DFT results

compound; symmetry; functional; atomic volume [A^3/atom]; measured
Pd₁₅Te₄; I-43d; r²SCAN; 17; -
Hf₅Sn₂C₄; P-3m1; r²SCAN; 16; -
dehydrated dioptase (copper metasilicate); -; r²SCAN; 16; volume = 15.50 Å³/atom (diffraction)
barium tetragermanate; Pca2₁; r²SCAN; 13; BaGe4O9 (P3): volume = 13.17 Å³/atom (diffraction)